DFT results

compound & symmetry & system & theory & remark & volume [Å³ per atom] & observed \\
\hline
Sr2Zn3O5 & Immm, no. 71 & at 4 GPa & PBE & - & 13 & - \\
Bi3SbSeTe5 & Pm, no. 6 & -1.6% uniaxial strain along [100] & GFN1-xTB (tight binding) & - & 29 & - \\
InGa2As3 & P63mc, no. 186 & - & GFN1-xTB (tight binding) & - & 25 & - \\
Al3B5As8 & Pm & - & rev-vdW-DF2 & - & 17 & - \\
vacancy-ordered double perovskite Cs2SnCl6 & Fm-3m & at 0.5 GPa & PBEsol & - & 30 & Cs2SnCl6 (Fm-3m) at ambient pressure: volume 30.97 Å³/atom (diffraction) \\
Cr3WMo2N6 & Cm, no. 8 & - & PBEsol & - & 9 & - \\
GaInAsSb & R3m & - & PET-MAD-S 1.6 (machine-learned potential) & - & 29 & - \\
SrPbTi2O6 & I4mm, no. 107 & - & MACE-MPA-0 (machine-learned potential) & - & 13 & - \\
BaSr2Ti3O9 & Cmmm, no. 65 & - & SevenNet-0 (machine-learned potential) & - & 13 & - \\
Pb3S2Se & Immm, no. 71 & - & PBEsol & - & 27 & - \\
Ga2Al4NAs5 & P3m1, no. 156 & - & PBEsol & - & 21 & - \\
Hf6AlC7 & R-3m, no. 166 & - & r2SCAN & - & 12 & - \\
W4Se7Te & P3m1 & +1.5% biaxial strain in the (0001) plane & PBE+D3(BJ) & - & 21 & - \\
GeSi4 & R3m & +3% uniaxial strain along [0001] & Tersoff (force field) & - & 21 & - \\
Zn4SnSiO8 & I-4, no. 82 & - & rigid-ion Morse (force field) & - & 12 & - \\
Pb2HfRuO6 & Fm-3m & +0.75% uniaxial strain along [110] & PBEsol & - & 13 & - \\
KNaSbNbO6 & F-43m, no. 216 & +3% biaxial strain in the (110) plane & PET-OMAD-S (machine-learned potential) & - & 13 & - \\
silicon carbide & Cm, no. 8 & - & GFN1-xTB (tight binding) & - & 12 & SiC (R3m): volume 10.34 Å³/atom (diffraction) \\
ZrSSe & P3m1, no. 156 & - & PBE+D3(BJ) & - & 23 & - \\
Ta2CrN3 & P-62m, no. 189 & at 12 GPa & PET-OMat-S (machine-learned potential) & - & 10 & - \\
MnNiAs2 & P-3m1 & - & PBE & not the ground state & 15 & - \\
HfWO5 & I4mm, no. 107 & at 10 GPa & PBE & - & 18 & - \\
cubic Rb3Bi & - & +1.5% uniaxial strain along [111] & SCAN & - & 46 & - \\
GaAlP2 & P3m1, no. 156 & - & PET-OMat-S (machine-learned potential) & - & 21 & - \\
PdNiSi2 & Pmn21, no. 31 & - & PBEsol & - & 13 & - \\
Al3NP2 & P3m1, no. 156 & - & PET-MAD-S 1.6 (machine-learned potential) & - & 17 & - \\
W6Ag & Fmmm, no. 69 & -1.6% biaxial strain in the (100) plane & EAM (force field) & - & 16 & - \\
RuCuAl4 & P4/mmm, no. 123 & +1.5% biaxial strain in the (110) plane & PBE & - & 17 & - \\
HfZr5Ti4Si6 & Amm2, no. 38 & +3% biaxial strain in the (001) plane & PET-OMAD-S (machine-learned potential) & - & 18 & - \\
NaYSeTe & R3m, no. 160 & - & PBEsol & - & 28 & - \\
Ge3Sn & P-6m2, no. 187 & - & PBEsol & - & 26 & - \\
RbLaCuO3 & Imm2, no. 44 & at 8 GPa & PBEsol & - & 14 & - \\